TaNbC2 (P-4m2) | PET-OMAD-S (machine-learned potential) | E_f -0.01 eV per atom
nickeline (NiAs) (P63/mmc) | DFT-PBE | E_f -0.28 eV per atom [observed: formation enthalpy = -72 kJ/mol (hexagonal, 298 K)]
Zr2NbCN2 (P-3m1) | DFT-PBE (remark: doubtful: it includes the strain energy of another functional's geometry) | E_f -1.25 eV per atom
tin monosulfide (SnS) (P4_2/mmc) | SCAN | E_f -0.12 eV per atom [observed: SnS (Pnma): formation enthalpy = -100 kJ/mol (298 K)]
silicon carbide (SiC) (P-6m2) | DFT-PBE | E_f 1.04 eV per atom [observed: SiC (phase not stated): formation enthalpy = -66.2 kJ/mol, or -0.343 eV/atom (298 K)]
TaNbC (P3m1) | DFT-PBEsol | E_f -0.61 eV per atom
RuIrSi2 (P4/mmm) | DFT-r2SCAN | E_f -0.43 eV per atom
W2AgPt (Pmm2) | DFT-PBEsol | E_f 0.20 eV per atom
B2 rhodium aluminide (Pm-3m) | PET-OMat-S (machine-learned potential) | E_f -1.09 eV per atom [observed: formation enthalpy = -212.7 kJ/mol (powder, direct synthesis calorimetry)]
Nb2ZrCN2 (P3m1) | DFT-r2SCAN | E_f -1.19 eV per atom
Ru2Ti (I4/mcm) | DFT (LDA) (remark: doubtful: it includes the strain energy of another functional's geometry) | E_f 0.12 eV per atom
B2NP (Amm2) | PBE+D3 | E_f -0.46 eV per atom
Al2Ta3HfC2 (P3m1) | DFT-PBEsol | E_f -0.63 eV per atom
Pt5La (P6/mmm) | PET-MAD-S 1.6 (machine-learned potential) | E_f -0.84 eV per atom
SnZnLu (F-43m) | DFT-r2SCAN (remark: doubtful: it includes the strain energy of another functional's geometry) | E_f -0.35 eV per atom
Zr3NbN4 (P4/mmm) | r2SCAN+D3(BJ)-ATM | E_f -1.78 eV per atom
Sb3AlP4 (P-4m2) | DFT-PBE | E_f 0.17 eV per atom
AuLi3 (Fm-3m) | PET-OMAD-S (machine-learned potential) | E_f -0.36 eV per atom
NbTiCN (P3m1) | SevenNet-0 (machine-learned potential) | E_f -0.82 eV per atom
antiperovskite Ni3CdC (Pm-3m) | DFT-PBE (remark: doubtful: it includes the strain energy of another functional's geometry) | E_f 0.00 eV per atom
Hf3TiC4 (Pm-3m) | PET-OMAD-S (machine-learned potential) | E_f -0.95 eV per atom
TiSiSe (P4/nmm) | PET-OMAD-S (machine-learned potential) | E_f -0.97 eV per atom
WMoIrAg (Pmm2) | DFT-PBE | E_f 0.21 eV per atom
AlGaAs2 (R-3m) | DFT-PBEsol | E_f -0.13 eV per atom
Cd2BaSb2 (P-3m1) | DFT-PBE | E_f -0.55 eV per atom
InAlZnSe4 (I-4) | PET-OMAD-S (machine-learned potential) | E_f -0.68 eV per atom
Pb3SrTe4 (Pm-3m) | DFT-PBEsol | E_f -0.70 eV per atom
NbTi2CN2 (P3m1) | PET-OMat-S (machine-learned potential) | E_f -1.30 eV per atom
NaP3 (R-3m) | DFT (LDA) | E_f 0.37 eV per atom
TiYGe (P4/nmm) | DFT (LDA) | E_f -0.77 eV per atom
Sn2Ni (P-3m1) | DFT-PBEsol | E_f -0.10 eV per atom
KBa3 (Fm-3m) | PET-OMAD-S (machine-learned potential) | E_f 0.10 eV per atom